{"compound": "beta-Y2Si2O7", "space_group": "C2/m", "system": "-0.5% uniaxial strain along [001]", "method": "MACE-MPA-0 (machine-learned potential)", "strain energy [meV atom⁻¹]": 0.117, "uniaxial stress (+ tensile, − compressive) [GPa]": -0.562}
{"compound": "La3Mn3Al2C2", "space_group": "P-4m2", "method": "DFT (r2SCAN)", "magnetic moment per atom [μB per atom]": 1.00}
{"compound": "rocksalt TiN", "method": "DFT (LDA)", "density of states within about 0.2 eV of the Fermi energy [states/eV per atom]": 0.397, "mean Fermi speed [10⁵ m/s]": 7.445}
{"compound": "PbHgNa2Li4", "space_group": "No. 123", "system": "+1.6% biaxial strain parallel to (001), zero out-of-plane strain", "method": "WC", "density of states within about 0.2 eV of the Fermi energy [states/eV per atom]": 0.425}
{"compound": "AlInO3", "space_group": "No. 155", "system": "under uniaxial strain of +1.5% in the [0001] direction", "method": "optB88-vdW", "effective mass of electrons [m_e]": 0.25}
{"compound": "ordered W0.25Mo0.75Se0.5Te1.5", "space_group": "No. 8", "method": "rev-vdW-DF2", "directionally averaged hole effective mass (harmonic mean) [m_e]": 1.989}
{"compound": "AlIn3Sc3N7", "space_group": "No. 8", "system": "+2% biaxial strain parallel to (001)", "method": "DFT (r2SCAN)", "d_max from Al to its first coordination shell [Å]": 2.254, "lattice strain perpendicular to the (001) planes [%]": -0.991}
{"compound": "Pt3Ag2Cu7", "space_group": "P-4m2", "method": "PET-OMat-S (machine-learned potential)", "remark": "without LO-TO splitting", "highest optical phonon frequency at Γ [cm-1]": 218}
{"compound": "half-Heusler MgLiP", "space_group": "No. 216", "method": "DFT (PBEsol)", "volume [Å3/atom]": 17.7}
{"compound": "Sb2S2Te", "space_group": "No. 139", "system": "pressure: 4 GPa", "method": "DFT (PBEsol)", "a [Å]": 4.383, "c [Å]": 12.06, "theoretical density [g/cc]": 6.238, "average nearest-neighbour interatomic distance [Å]": 2.787, "minimum distance from Sb to its nearest neighbors [Å]": 2.613, "d_max from Sb to its first coordination shell [Å]": 2.613}
{"compound": "Al2Co2Ti3", "space_group": "No. 12", "system": "+1.5% biaxial strain parallel to (001)", "method": "DFT (PBEsol)", "a [Å]": 10.54, "unit cell dimension b [Å]": 2.937, "c [Å]": 6.506, "theoretical density [g/cc]": 5.374, "average nearest-neighbour interatomic distance [Å]": 2.527, "minimum distance from Al to its nearest neighbors [Å]": 2.485}
{"compound": "Al4PbMgO8", "space_group": "No. 216", "method": "DFT (r2SCAN)", "volume [Å3/atom]": 10.7}
{"compound": "MoP", "space_group": "No. 187", "method": "SevenNet-l3i5 (machine-learned potential)", "lowest zone-centre optic mode frequency (negative when imaginary) [cm-1]": 331.8}
{"compound": "Ni6PtMn", "space_group": "No. 123", "method": "DFT (PBEsol)", "magnetic moment per atom [μB per atom]": 0.81}
{"compound": "alpha-GeTe", "space_group": "No. 160", "method": "PET-MAD-S 1.6 (machine-learned potential)", "Voigt–Reuss–Hill shear modulus [GPa]": 24.31, "aggregate Young's modulus Y (VRH) [GPa]": 57.82, "elastic stiffness constant C11 [GPa]": 83.32, "elastic stiffness constant C12 [GPa]": 14.94, "elastic stiffness constant C13 [GPa]": 19.30, "elastic stiffness constant C33 [GPa]": 31.73, "experimental value": "shear modulus = 23.4 GPa (ultrasonic pulse-echo time of flight), Young's modulus = 50.9 GPa (resonant ultrasound spectroscopy at room temperature)"}
{"compound": "ordered Ge0.5Si0.5SSe", "space_group": "No. 5", "system": "under uniaxial strain of +0.5% in the [001] direction", "method": "mBJ", "effective mass of electrons [m_e]": 0.57}